Task: estimate the PBEsol result for UGe$_{3}$ (Pm-3m, no. 221).
Answer: density of states within about 0.2 eV of the Fermi level 0.951 states/eV per atom, mean Fermi velocity 3.455 10⁵ m/s, shear modulus (Hill average) 76.35 GPa, Young's modulus (Hill average) 190.3 GPa, elastic constant C11 199.4 GPa and elastic constant C12 88.02 GPa

Task: estimate the OFR2 result for Zn$_{3}$AuCd$_{2}$ (R-3m, no. 166).
Answer: density of states within about 0.2 eV of the Fermi level 0.260 states/eV per atom

Task: estimate the rMS-RPBEl result for TlSmTe$_{2}$ (R-3m, no. 166).
Answer: density of states within about 0.2 eV of the Fermi level 1.312 states/eV per atom, mean Fermi velocity 1.412 10⁵ m/s, spin polarisation near the Fermi level 84.96 % and largest spin moment on one atom 5.289 μB

Task: estimate the rev-vdW-DF2 result for Te2Se (P-3m1) (remark: doubtful).
Answer: density of states within about 0.2 eV of the Fermi level 0.363 states/eV per atom

Task: estimate the PBEsol result for In$_{3}$Ir$_{4}$Fe (P4/mmm, no. 123).
Answer: density of states within about 0.2 eV of the Fermi level 0.476 states/eV per atom, spin polarisation near the Fermi level -18.88 %, largest spin moment on one atom 3.147 μB and orbital moment of the most magnetic element 0.122 μB

Task: estimate the PBEsol result for CuCa$_{2}$Ge$_{2}$ (C2/m, no. 12) (-1% uniaxial strain along [100]).
Answer: density of states within about 0.2 eV of the Fermi level 0.320 states/eV per atom, energy relative to the unstrained cell 0.756 meV/atom and uniaxial stress, positive in tension -1.002 GPa

Task: estimate the LAK result for L12 TiPt3 (Pm-3m) (-3% uniaxial strain along [110]) (remark: doubtful).
Answer: density of states within about 0.2 eV of the Fermi level 0.380 states/eV per atom

Task: estimate the MGGAC result for SiSe2 (P63/mmc) (remark: doubtful).
Answer: density of states within about 0.2 eV of the Fermi level 0.325 states/eV per atom

Task: estimate the PBEsol result for Pd5In (Cmmm) (+1.2% shear strain between [010] and [100]).
Answer: density of states within about 0.2 eV of the Fermi level 0.915 states/eV per atom, energy relative to the unstrained cell 0.598 meV/atom and shear stress 1.042 GPa

Task: estimate the N12 result for SnHgSeTe (P3m1, no. 156).
Answer: density of states within about 0.2 eV of the Fermi level 0.253 states/eV per atom

Task: estimate the r²SCAN+SOC result for Nb2TaSiGe5 (C2) (+2.4% biaxial strain in the (001) plane, other dimensions held).
Answer: density of states within about 0.2 eV of the Fermi level 0.362 states/eV per atom

Q: What does PBEsol give for O3-NiNaO$_{2}$ (R-3m, no. 166)?
A: The density of states within about 0.2 eV of the Fermi level is 0.573 states/eV per atom, the mean Fermi velocity is 1.303 10⁵ m/s, the spin polarisation near the Fermi level is 99.75 % and the largest spin moment on one atom is 0.725 μB.
Measurements on NiNaO2 (monoclinic Jahn-Teller distorted layered structure, C2/m) find an ordered moment of 1 μB (powder, for Ni, neutron diffraction).

Task: estimate the M06-SX result for V$_{3}$B$_{2}$ (P4/mbm, no. 127) (+1.6% biaxial strain in the (001) plane).
Answer: density of states within about 0.2 eV of the Fermi level 0.205 states/eV per atom

Task: estimate the WC result for CrNb$_{3}$ZrN$_{5}$ (Imm2, no. 44).
Answer: density of states within about 0.2 eV of the Fermi level 0.422 states/eV per atom, spin polarisation near the Fermi level 0.11 % and largest spin moment on one atom 1.901 μB

Q: What does vdW-DF-cx give for SnTa$_{3}$Si (Cmmm, no. 65) (remark: doubtful)?
A: The density of states within about 0.2 eV of the Fermi level is 0.571 states/eV per atom.

Q: What does PBEsol give for VMnFeAl (F-43m)?
A: The density of states within about 0.2 eV of the Fermi level is 0.712 states/eV per atom, the mean Fermi velocity is 2.112 10⁵ m/s, the spin polarisation near the Fermi level is -80.75 %, the shear modulus (Hill average) is 127.0 GPa, the Young's modulus (Hill average) is 320.6 GPa and the elastic constant C11 is 372.6 GPa.

Task: estimate the r2SCAN result for Zr$_{4}$N$_{3}$ (R3m, no. 160) (-0.8% biaxial strain in the (0001) plane) (remark: doubtful: the average over energy may be far from the value at the Fermi level itself, and can even change the other way).
Answer: density of states within about 0.2 eV of the Fermi level 0.635 states/eV per atom

Task: estimate the LDA result for LiScTiCoCu2Al3 (Pm).
Answer: density of states within about 0.2 eV of the Fermi level 0.683 states/eV per atom

Task: estimate the HSE03 result for Al$_{3}$Ni (P6$_{3}$/mmc, no. 194) (on the lattice of IrAl3).
Answer: density of states within about 0.2 eV of the Fermi level 0.392 states/eV per atom

Task: estimate the HSE06 result for SnSr$_{6}$SiO$_{2}$ (P4/mmm, no. 123) (on the lattice of Ca6SnSiO2).
Answer: density of states within about 0.2 eV of the Fermi level 0.016 states/eV per atom

Task: estimate the PBEsol result for VGe$_{2}$ (Fddd, no. 70).
Answer: density of states within about 0.2 eV of the Fermi level 0.738 states/eV per atom

Task: estimate the r²SCAN-L result for GaSc$_{2}$YC (P4/mmm, no. 123) (on the lattice of YSc2AlC).
Answer: density of states within about 0.2 eV of the Fermi level 0.179 states/eV per atom

Task: estimate the HSE06 result for Zn$_{4}$Au$_{5}$Ge (P4/mmm, no. 123) (at 16 GPa).
Answer: density of states within about 0.2 eV of the Fermi level 0.184 states/eV per atom

Task: estimate the r2SCAN result for AgGdLa$_{2}$ (I4/mmm, no. 139).
Answer: density of states within about 0.2 eV of the Fermi level 1.166 states/eV per atom, spin polarisation near the Fermi level -8.31 % and largest spin moment on one atom 7.343 μB

Q: What does LDA give for Ni$_{4}$PtRu$_{2}$Mn (P4/mmm, no. 123)?
A: The density of states within about 0.2 eV of the Fermi level is 1.496 states/eV per atom, the spin polarisation near the Fermi level is 12.17 % and the largest spin moment on one atom is 2.092 μB.

Q: What does r²SCAN+SOC give for In$_{2}$Hg$_{2}$MgSr (P-3m1, no. 164) (on the lattice of SrMgAg2In2)?
A: The density of states within about 0.2 eV of the Fermi level is 0.309 states/eV per atom.

Task: estimate the WC result for Ru2Al3 (I4/mmm) (-1.5% uniaxial strain along [100]) (remark: doubtful: the average over energy may be far from the value at the Fermi level itself, and can even change the other way).
Answer: density of states within about 0.2 eV of the Fermi level 0.274 states/eV per atom

Task: estimate the HSE06 result for AgWHf (P4/nmm, no. 129).
Answer: density of states within about 0.2 eV of the Fermi level 0.349 states/eV per atom

Task: estimate the v2-sregTM result for AgCuPd$_{6}$Fe$_{2}$ (Cm, no. 8).
Answer: density of states within about 0.2 eV of the Fermi level 0.615 states/eV per atom, spin polarisation near the Fermi level -46.31 % and largest spin moment on one atom 3.109 μB

Task: estimate the r2SCAN result for HfZrAl4 (F-43m).
Answer: density of states within about 0.2 eV of the Fermi level 0.320 states/eV per atom

Q: What does PBEsol+SOC give for Hf$_{2}$Br$_{5}$Cl (Amm2, no. 38)?
A: The density of states within about 0.2 eV of the Fermi level is 0.456 states/eV per atom.

Task: estimate the LDA result for Mn3Si (P63/mmc) (remark: not the ground state).
Answer: density of states within about 0.2 eV of the Fermi level 1.504 states/eV per atom, spin polarisation near the Fermi level 8.26 % and largest spin moment on one atom 0.329 μB
In experiments on Mn3Si (DO3, Fm-3m), the ordered moment is 1.7 μB (for Mn, B site, neutron diffraction).